Simulation summary

revTPSS predicts that tetragonal PdNi2Ga (P4/mmm, tetragonal) (-0.8% biaxial strain in the (110) plane) has a net magnetization of 0.21 μB/atom.

DFT (r2SCAN) predicts that tetragonal SrZnPd2Ga (I-4m2, tetragonal) has an average volume per atom of 20.1 A^3/atom.

HSE06+D3 gives rhombohedral CaAgSeCl (R-3m, rhombohedral) (+3% biaxial strain in the (0001) plane) a theoretical electronic band gap of 2.60 eV.

DFT (PBEsol) gives tetragonal Al5P2AsSb2 (I-4m2, tetragonal) a single-crystal elastic constant C33 of 98.50 GPa, a single-crystal elastic constant C44 of 44.97 GPa, a Poisson's ratio (Voigt–Reuss–Hill average) of 0.277, a Vickers hardness (empirical model) of 5.424 GPa, an aggregate compressional wave velocity VP of 5.733 km/s and a vt (polycrystal) of 3.183 km/s.

DFT-LDA predicts that LiO (P-6m2) (+4.5% shear strain between [0001] and [11-20]) has a total energy per atom referenced to zero strain of 0.932 meV/atom and a τ_shear of 0.843 GPa.

OFR2 predicts that orthorhombic Ga2AlPSb2 (Imm2, orthorhombic) (remark: doubtful: it includes the strain energy of another functional's geometry) has an enthalpy of formation of -0.26 eV/atom.

PET-MAD-S 1.6 (machine-learned potential) predicts that orthorhombic WTaMo4 (Cmmm, orthorhombic) has an average volume per atom of 16.1 A^3/atom.

rev-vdW-DF2 predicts that trigonal TiMoSe3Te (P3m1, trigonal) has an enthalpy of formation of -0.72 eV/atom.

SevenNet-0 (machine-learned potential) gives B6N5P (Pmm2) a K0 of 248 GPa.

PET-OMAD-S (machine-learned potential) predicts that γ-TiAl has a GH of 62.61 GPa, a Young's modulus E in the Hill approximation of 157.2 GPa, a single-crystal elastic constant C11 of 171.3 GPa, a single-crystal elastic constant C12 of 59.10 GPa, a single-crystal elastic constant C13 of 83.79 GPa and a single-crystal elastic constant C33 of 167.8 GPa. Measurements on TiAl (L1_0 (gamma), P4/mmm) find a Young's modulus of 174.1 GPa (polycrystal, 298 K, single-phase, composition off-stoichiometric, electropolished, tensile test). Measurements on TiAl (γ, P4/mmm) find a shear modulus of 70.1 GPa.

WC predicts that orthorhombic RbAuSeS (Pmc21, orthorhombic) has an enthalpy of formation of -0.60 eV/atom.

MACE-MPA-0 (machine-learned potential) gives Zr3Ir2NiZnAl2 (Amm2) a GH of 52.12 GPa, a Young's modulus E in the Hill approximation of 139.2 GPa, a Poisson's ratio (Voigt–Reuss–Hill average) of 0.336, an aggregate compressional wave velocity VP of 4.795 km/s, a vt (polycrystal) of 2.386 km/s and an elastic Debye temperature θD of 310.9 K.

r2SCAN+SOC predicts that trigonal CsScCdI6 (P312, trigonal) has an average volume per atom of 48.9 A^3/atom.

HSE06+D3(BJ) predicts that rhombohedral TaS2 (R-3m, rhombohedral) has an average volume per atom of 18.4 A^3/atom. Measurements on TaS2 (Fmm2) find a volume of 35.06 Å³/atom (diffraction).

DFT (r2SCAN) predicts that tetragonal LuIn2Al (P4/mmm, tetragonal) has a ρλ along the c-axis of 12.72 10⁻¹⁶ Ω m².

hybrid DFT (HSE06) predicts that tetragonal BaO2 (+4.5% shear strain between [001] and [110]) has a theoretical electronic band gap of 3.79 eV.

r2SCAN+D3(BJ) predicts that trigonal ZrAs2O6F2 (P-3m1, trigonal) (on the lattice of ZrP2O6F2) has a theoretical electronic band gap of 4.92 eV.

B1WC gives CdSnSeO6 (P312) a theoretical lowest direct band-gap energy E_dir of 3.057 eV.

MACE-MPA-0 (machine-learned potential) predicts that Pr2Sn2O5S2 (I4/mmm) (remark: without LO-TO splitting) has a highest-frequency Γ mode without LO–TO splitting of 868 cm-1.

PET-OMAD-S (machine-learned potential) gives monoclinic PbZnSeTe (Cc, monoclinic) (on the lattice of CdZnSeTe) a wavenumber of the lowest-lying optical phonon at the Brillouin zone centre (negative if imaginary) of 19.10 cm-1.

GFN1-xTB (tight binding) gives B4P3Sb (Amm2) (+1.5% uniaxial strain along [001]) a total energy per atom referenced to zero strain of 2.078 meV/atom and an axial stress under uniaxial loading (tensile positive) of 3.418 GPa.

DFT-LDA gives trigonal AgAlSe2 (P3m1, trigonal) (-1.5% biaxial strain in the (0001) plane, other dimensions held) a total energy per atom referenced to zero strain of 4.974 meV/atom and an average in-plane normal stress (+ tensile, − compressive) of -2.626 GPa.

DFT (r2SCAN) gives tetragonal BeCu2 (I4/mmm, tetragonal) an enthalpy of formation of -0.07 eV/atom.

DFT-LDA gives MgZn2O3 (I-4m2) a theoretical electronic band gap of 1.42 eV. As measured, MgZn2O3 (alloy, P63mc) has a band gap of 3.99 eV (film, optical transmission).